First-principles data

Crystal	Symmetry	System	Functional	Remark	Result	experiment
Zr2PtZn	P4mm	(110) surface, 9.5 Å film	DFT-PBE	-	density of states within about 0.2 eV of the Fermi level 0.681 states/eV per atom	-
Pb₃Si₂GeCl₁₈	No. 155	-	DFT-PBE	doubtful: it includes the strain energy of another functional's geometry	energy of mixing from PbGeCl6 and PbSiCl6 in the P312 structure -0.026 meV/atom	-
hexagonal-diamond Ge	P63/mmc	(0001) surface, 6.7 Å film, hydrogen-capped	DFT-HSE06	-	calculated smallest direct gap 1.086 eV	-
barium germanide (Ba₂Ge)	No. 62	Al_{Ge} center, site fraction 1/8	RPBE	doubtful	net spin moment of the cell 0.390 μB; largest spin moment on one atom 0.025 μB	-
beryllium mercury zinc sulfide (BeHg₃Zn₂S₆)	No. 8	I_{S} center (site 5 of 6), with 8.33% iodine	DFT-r2SCAN	-	lattice constant b 4.101 Å; lattice constant c 7.020 Å; mean distance from the doped site to its 4 nearest neighbours 2.908 Å; change in volume per atom 7.484 %	-
In₆P₃SbAs₂	No. 157	-	optB86b-vdW	-	calculated band gap 0.00 eV	-
PtPdTe₂S₂	No. 6	-	rev-vdW-DF2	-	density of states within about 0.4 eV of the Fermi level 0.378 states/eV per atom	-
PdAu intermetallic	-	(112̄0)-cut slab, ~7 Å thick ({110} of the parent cubic lattice), outermost Pd replaced by Pt	DFT-PBEsol	doubtful	density of states within about 0.2 eV of the Fermi level 1.000 states/eV per atom	-
magnesium cadmium zinc oxide (Mg₂CdZn₃O₆)	No. 156	-	DFT-HSE06	-	calculated widest gap near the Fermi level 2.998 eV; calculated gap between filled and empty levels 2.998 eV	-
ZrTiN2	R-3m	(10-10) surface, 5.4 Å film	DFT-PBE	-	work function 3.80 eV	-
zirconium copper silicide (Zr₃Cu₄Si₂)	No. 157	As_{Si} center, site fraction 1/6	DFT (LDA)	doubtful: it includes the strain energy of another functional's geometry	substitution energy -0.35 eV	-
BiSbSe₃	-	2D sheet	DFT-PBE	-	electron affinity 5.01 eV	-
ScIn2GaO6	R3	-	PW91	-	energy of mixing from ScIn3O6 and ScGa3O6 in the R3 structure 14.44 meV/atom	-
ordered W₀.₅Mo₀.₅Se₂	No. 59	Bi_{Se} center (next to 2 Mo and 1 W), with 6.25% bismuth	DFT (LDA)	doubtful	net spin moment of the cell 0.001 μB; largest spin moment on one atom 0.002 μB	-
Mg3ZnS4	P4/mmm	(110) surface, 5.1 Å film	MACE-MPA-0 (machine-learned potential)	-	surface energy 0.32 J/m2	-
tantalum tungsten silicide (TaWSi₄)	No. 65	neutral V_{Si} center (next to 5 Si, 3 Ta and 2 W), simulation box of 36 atoms	DFT-r2SCAN	-	mean outward shift of the defect site's first shell of neighbours 0.006 Å; largest shift of a host atom 0.088 Å	-
Co8GeSi7	R3	-	PET-OMat-S (machine-learned potential)	-	bulk modulus 209 GPa	-
CuAgIn2S4	Ama2	-	DFT-PBEsol	-	volume 22.3 Å³/atom	-
PdNi intermetallic	No. 166	(101̄0) face, film thickness 5.4 Å	DFT (LDA)	-	density of states within about 0.2 eV of the Fermi level 1.776 states/eV per atom; spin polarisation near the Fermi level -74.56 %; largest spin moment on one atom 0.890 μB	-
ordered Hg₀.₅Cd₀.₅S	No. 186	(101̄0) face, film thickness 10.8 Å	HSE06@PBE	-	calculated band gap 1.49 eV	-
HfZrSi2	Pmc21	(010) surface, 5.3 Å film	DFT-PBE	-	work function 3.98 eV	-
LiPbOI	No. 12	(0 1 0) face, film thickness 10.1 Å	DFT-PBE	-	surface energy 0.17 J/m2	-
YN	-	(001) film, about 15 Å thick, with La for the outermost Y	DFT (LDA)	-	electron affinity 2.24 eV	-
wurtzite aluminum nitride	No. 186	(101̄0) face, film thickness 16.3 Å	DFT-r2SCAN	-	surface energy 2.42 J/m2	-
chalcopyrite-type NaPN₂	-	-	DFT-PBEsol	-	volume 10.8 Å³/atom	volume = 10.78 Å³/atom (diffraction)
tin lead magnesium selenide (SnPb₂Mg₃Se₆)	No. 12	(0 1 0) face, film thickness 12.4 Å	DFT-PBE	-	electron affinity 3.51 eV	-
ordered Ga₀.₇₅Al₀.₂₅As₀.₅Sb₀.₅	No. 156	(112̄0) face, film thickness 6.3 Å	DFT-PBE	-	electron affinity 4.52 eV	-
In₆PN₅	No. 157	(101̄0) face, film thickness 5.5 Å	DFT-r2SCAN	-	surface energy 1.43 J/m2	-
Ti3Co3Si2Ge	P-6	-	DFT-PBE	-	magnetic moment 0.05 μB/atom	-
In2GaSb3	P3m1	Sn substituting for Ga, 1 in 4	DFT-r2SCAN	-	lattice constant a 4.594 Å; lattice constant c 11.16 Å; mean distance from the doped site to its 4 nearest neighbours 2.895 Å; change in volume per atom 2.615 %	-
lithium chloride	No. 71	Se_{Cl} center, +1.5% (110) epitaxial strain, dopant fraction 1/27	DFT-PBEsol	-	lattice constant a 3.560 Å; lattice constant b 3.632 Å; lattice constant c 5.137 Å; mean distance from the doped site to its 6 nearest neighbours 2.632 Å; change in volume per atom -0.071 %	-
ordered Ga₀.₅Al₀.₅As	No. 156	(112̄0) face, film thickness 4.0 Å	DFT-PBEsol	-	electron affinity 3.79 eV	-